First-principles data

At the PET-OMAD-S (machine-learned potential) level, Cd3Sn2S3Te2 [R3m, #160] shows a K_0 of 59 GPa. At the DFT-PBEsol level, Zr3Co3Zn2Hg [Ama2, #40] (ordered, space group Pm, 67% unlike pairs) shows a ΔH_f of -0.28 eV atom⁻¹. According to GW (G₀W₀@r²SCAN), TlNiAlF6 [P312, #149] (remark: doubtful: the step to a band edge, which was taken from another method's bands, may not hold here) has a calculated E_g of 7.54 eV. According to r²SCAN+rVV10, In4Al2N5As [P3m1, #156] has a volume per atom of 15.5 Å3/atom. According to DFT (r2SCAN), Co2ZrSi2 [I4/mmm, #139] ((100) biaxial strain, ε_∥ = +3%, ε_⊥ = 0) (remark: doubtful) has an elastic strain energy of 32.16 meV atom⁻¹. According to bond-order (force field), Cd3Zn2Te5 [Cm] has a lowest zone-centre optic mode frequency (negative when imaginary) of 54.21 cm^-1. In experiments on CuAlSe2 (I-42d), the band gap is 2.65 eV (chalcopyrite, 110 K). According to DFT (r2SCAN), chalcopyrite copper aluminum diselenide [I-42d, #122] has a calculated E_g of 1.52 eV. According to DFT (LDA), Cs2AgSbF6 [Fm-3m, #225] has a calculated E_g of 2.09 eV. Measurements on SnS (Pnma) find a volume of 24.54 Å³/atom (diffraction). According to r²SCAN+rVV10, SnS (tin monosulfide) [P4/nmm, #129] has a volume per atom of 25.3 Å3/atom. Experiment gives unstrained CrPt3 (Cu3Au type, Pm-3m) a saturation moment per atom of 0.545 μB (0 K, ordered state). According to mBEEF, CrPt3 [I4/mmm, #139] (in the unit cell of CrAu3) has a net magnetization of 0.80 μB per atom. According to DFT-PBEsol, InAlPSb [Pmc21, #26] has a calculated E_g of 0.42 eV. At the DFT-PBEsol level, Rb2ZnSnTe4 [I-42m, #121] shows a mass per unit volume of 5.285 g/cm3, a ⟨d_NN⟩ of 2.927 angstrom, a lattice parameter a of 8.736 angstrom, a cell length c of 7.126 angstrom and an avg. NN distance at the Zn site (4 neighbors) of 2.702 angstrom. At the hybrid DFT (HSE06) level, LaScO2Se [Cmcm, #63] shows a d_max from La to its first coordination shell of 2.400 angstrom. According to PET-OMat-S (machine-learned potential), Mg2CoCuO6 [R3, #146] (remark: without LO-TO splitting) has a top zone-centre optical mode of 574 cm^-1. According to DFT-PBEsol, Ag2MgSiO4 [I-4, #82] (at p = 8 GPa) has an effective mass of electrons of 0.36 m_0. According to DFT (r2SCAN), La2PdPtGa2N2 [P21/m, #11] has a lattice parameter a of 7.908 angstrom, a length of lattice vector b of 3.959 angstrom, a cell length c of 9.006 angstrom, a mass per unit volume of 8.797 g/cm3, a ⟨d_NN⟩ of 2.178 angstrom and an interaxial angle β in the conventional cell of 90.06 degrees. At the DFT (r2SCAN) level, Ag2SiSe2S [Cmc21, #36] shows a mass per unit volume of 5.155 g/cm3, a ⟨d_NN⟩ of 2.333 angstrom, a lattice parameter a of 12.06 angstrom, a length of lattice vector b of 7.236 angstrom, a cell length c of 6.406 angstrom and an avg. NN distance at the Ag site (4 neighbors) of 2.656 angstrom. At the B3LYP level, MgIn2Se4 [P-42m] shows a volume per atom of 30.4 Å3/atom. At the DFT-PBEsol level, AgAlSnTe4 [I-4, #82] shows a hole effective mass m_h* harmonically averaged over directions of 0.176 m_0. At the DFT-PBEsol level, IrCu5 [P4/mmm] (remark: without LO-TO splitting) shows a top zone-centre optical mode of 257 cm^-1. At the MACE-MPA-0 (machine-learned potential) level, NiGe2 [Cmce] (-2% biaxial strain in the (010) plane) shows an elastic strain energy of 7.576 meV atom⁻¹ and a mean in-plane stress (negative in compression) of -4.045 GPa. At the rev-vdW-DF2 level, Sn4SeS3Te4 [Cm, #8] shows a density of states N(E) averaged over approximately E_F ± 0.4 eV of 0.349 states/eV per atom. At the vdW-DF-cx level, Sb2Se2S [R3m, #160] shows an elastic stiffness constant C33 of 50.04 GPa, an elastic stiffness constant C44 of 35.04 GPa and a Poisson's ratio (Voigt–Reuss–Hill average) of 0.241. According to DFT (LDA), PtTaF6 [Fm-3m] has a density of states N(E) averaged over approximately E_F ± 0.2 eV of 0.866 states/eV per atom. According to HSEsol, GeSiCSn [I212121, #24] (uniaxial [010] strain of +2%, laterally clamped) has a calculated direct gap E_g,dir of 1.392 eV. At the DFT (r2SCAN) level, Cd3Hg2SSe4 [R3m, #160] (uniaxially strained by +1% along [0001]) shows an elastic strain energy of 0.474 meV atom⁻¹ and a uniaxial stress σ (positive in tension) of 0.599 GPa. At the DFT (r2SCAN) level, Ti3NbRu3Co [Amm2, #38] shows a lattice parameter a of 3.078 angstrom, a length of lattice vector b of 8.708 angstrom, a cell length c of 8.701 angstrom, a mass per unit volume of 8.524 g/cm3 and a ⟨d_NN⟩ of 2.645 angstrom. According to DFT-PBEsol, ordered IrGa0.2Al0.8 [P4/mmm, #123] (in the unit cell of Co5GaAl4) has a K_0 of 516 GPa. According to PET-OMat-S (machine-learned potential), Ag2Te2S [C2/m, #12] has a K_0 of 41 GPa. Experimentally, HgS (F-43m) has a volume of 25.05 Å³/atom (diffraction). According to r²SCAN+D3(BJ), rock-salt mercury sulfide has a volume per atom of 20.8 Å3/atom. At the hybrid DFT (HSE06) level, Cu2GaAlS4 [I-4, #82] (uniaxial [110] strain of +3%, laterally clamped) shows an effective mass of electrons of 0.22 m_0. At the DFT-PBEsol level, NiPd4In [Cmmm, #65] shows a net magnetization of 0.11 μB per atom.